Sn3Ge5 in Cm | GFN1-xTB (tight binding) | mean atomic volume: 27.3 Å^3/atom
monoclinic W5Mo3 in P2, under 4 GPa | PET-MAD-S 1.6 (machine-learned potential) | mean atomic volume: 15.6 Å^3/atom
wurtzite gallium bismide in P6_3mc | PET-OMAD-S (machine-learned potential) | mean atomic volume: 31.6 Å^3/atom
tetragonal lutetium orthoniobate in P-4m2 | DFT-LDA | mean atomic volume: 10.9 Å^3/atom
SiO2 in Ima2, +1.5% uniaxial strain along [100] | GGA-PBEsol | mean atomic volume: 18.2 Å^3/atom [experiment: unstrained SiO2 (P3221): volume = 12.56 Å³/atom (298 K, diffraction)]
cubic YZr3 in Pm-3m | GGA-PBE | mean atomic volume: 24.9 Å^3/atom
marcasite-type ruthenium diarsenide, (001) biaxial strain, ε = +1.6% | GGA-PBEsol | mean atomic volume: 17.0 Å^3/atom [experiment: unstrained RuAs2 (Pnnm): volume = 16.61 Å³/atom (diffraction)]
monoclinic ScRh3Co3P4 in Pm, ε_[010] = -1.2%, uniaxial | PET-OMat-S (machine-learned potential) | mean atomic volume: 12.8 Å^3/atom